First-principles data

With WC, we obtain for SrAg2Sn3 in P6/mmm (on the lattice of SrAg2Al3) a density of states within about 0.2 eV of the Fermi level of 0.319 states/eV per atom.
Calculations on Cu₂In₂Pd₃ in R3̄m (-1% biaxial strain parallel to (0001)) with DFT (PBEsol) yield a density of states within about 0.2 eV of the Fermi level of 0.353 states/eV per atom, an energy relative to the unstrained cell of 2.941 meV/atom and a mean in-plane stress, positive in tension of -3.078 GPa.
Calculations on Se₃Ti in Cmcm (-1.2% biaxial strain parallel to (010)) with r2SCAN+D3(BJ) yield a density of states within about 0.2 eV of the Fermi level of 0.103 states/eV per atom, an energy relative to the unstrained cell of 3.065 meV/atom and a mean in-plane stress, positive in tension of -1.645 GPa.
With DFT-LDA, we obtain for Al₃NiPtRh in P4mm a density of states within about 0.2 eV of the Fermi level of 0.368 states/eV per atom.
With DFT (PBEsol), we obtain for C₄Hf₃Sn in Pm a density of states within about 0.2 eV of the Fermi level of 0.375 states/eV per atom.
With HISS, we obtain for AgCd₄Cu in C2/m (lattice parameters set to AgCuZn₄ values) a density of states within about 0.2 eV of the Fermi level of 0.152 states/eV per atom.
Experimentally, unstrained AlNi3 (cubic Cu3Au type (L1_2), Pm-3m) has an ordered moment of 0.075 μB (for Ni, magnetisation). Calculations on γ′-AlNi₃ (under uniaxial strain of +1.6% in the [111] direction) with HSE12s yield a density of states within about 0.2 eV of the Fermi level of 0.220 states/eV per atom, a spin polarisation near the Fermi level of 9.83 % and a largest spin moment on one atom of 0.877 μB.
Calculations on V6NiBi2 in P-62m (on the lattice of Ti6NiBi2) with DFT (PBEsol) yield a density of states within about 0.2 eV of the Fermi level of 1.370 states/eV per atom, a spin polarisation near the Fermi level of -4.11 %, a shear modulus (Hill average) of 21.38 GPa, a Young's modulus (Hill average) of 56.79 GPa, an elastic constant C11 of 90.65 GPa and an elastic constant C12 of 39.46 GPa.
With HSE06 hybrid DFT, we obtain for Ag₄AlSc₅ in P4/mmm (remark: doubtful: the average over energy may be far from the value at the Fermi level itself, and can even change the other way) a density of states within about 0.2 eV of the Fermi level of 0.530 states/eV per atom.
Calculations on Mo₅Ta₂W in I4/mmm with WC yield a density of states within about 0.2 eV of the Fermi level of 0.502 states/eV per atom.
With r2SCAN meta-GGA, we obtain for CuFeIr₆ in P4/mmm a density of states within about 0.2 eV of the Fermi level of 1.011 states/eV per atom, a spin polarisation near the Fermi level of 0.94 % and a largest spin moment on one atom of 3.224 μB.
Calculations on CoFe₂Ni₄Pd in P4/mmm (lattice parameters set to Fe₂PtPdNi₄ values) with HSE03 yield a density of states within about 0.2 eV of the Fermi level of 0.314 states/eV per atom, a spin polarisation near the Fermi level of -47.28 % and a largest spin moment on one atom of 3.597 μB.
Calculations on As₂Cs₄CuHg in C2/m with TM yield a density of states within about 0.2 eV of the Fermi level of 0.572 states/eV per atom.
Calculations on Cr₃Rh₄ in I4/mmm (-1.5% biaxial strain parallel to (001)) with r2SCAN meta-GGA yield a density of states within about 0.2 eV of the Fermi level of 0.887 states/eV per atom, an energy relative to the unstrained cell of 8.408 meV/atom and a mean in-plane stress, positive in tension of -6.959 GPa.
With MS2, we obtain for GeRh₂SiSr₂ in P4mm (-1% biaxial strain parallel to (001)) a density of states within about 0.2 eV of the Fermi level of 0.510 states/eV per atom.
With HSE06 hybrid DFT, we obtain for Sc2Pd2Pb in P4/mbm (remark: doubtful) a density of states within about 0.2 eV of the Fermi level of 0.357 states/eV per atom.
Calculations on Y2Sn3 in Cmcm with HSE06 hybrid DFT yield a density of states within about 0.2 eV of the Fermi level of 0.439 states/eV per atom.
Calculations on a free-standing 2D crystal of S₃SnTeTi with HSE06 hybrid DFT yield a density of states within about 0.2 eV of the Fermi level of 0.133 states/eV per atom.
With r2SCAN meta-GGA, we obtain for Pt₂Tl₃ in P3̄m1 a density of states within about 0.2 eV of the Fermi level of 0.215 states/eV per atom, a shear modulus (Hill average) of 18.28 GPa, a Young's modulus (Hill average) of 51.31 GPa, an elastic constant C11 of 97.44 GPa, an elastic constant C12 of 77.32 GPa and an elastic constant C13 of 76.37 GPa.
With DFT-LDA, we obtain for Ag₂Al₃Cu in P3m1 (remark: doubtful) a density of states within about 0.2 eV of the Fermi level of 0.254 states/eV per atom.
Calculations on Au₃Y₄Zn in P4/mmm with HSE06 hybrid DFT yield a density of states within about 0.2 eV of the Fermi level of 0.460 states/eV per atom.
Experimentally, MnAl (τ, P4/mmm) has an ordered moment of 1.94 μB (for Mn). With r2SCAN+SOC, we obtain for MnAl in Pm-3m a density of states within about 0.2 eV of the Fermi level of 0.511 states/eV per atom, a largest spin moment on one atom of 3.276 μB and a largest orbital moment on one atom, in size of 0.013 μB.
Calculations on AgNi₃Sn₃ in Cm with DFT (PBEsol) yield a density of states within about 0.2 eV of the Fermi level of 0.453 states/eV per atom.
Calculations on MnRh₄Zr₅ in P4/mmm (lattice parameters set to Ti₅MnRh₄ values) with HSE06 hybrid DFT yield a density of states within about 0.2 eV of the Fermi level of 0.464 states/eV per atom.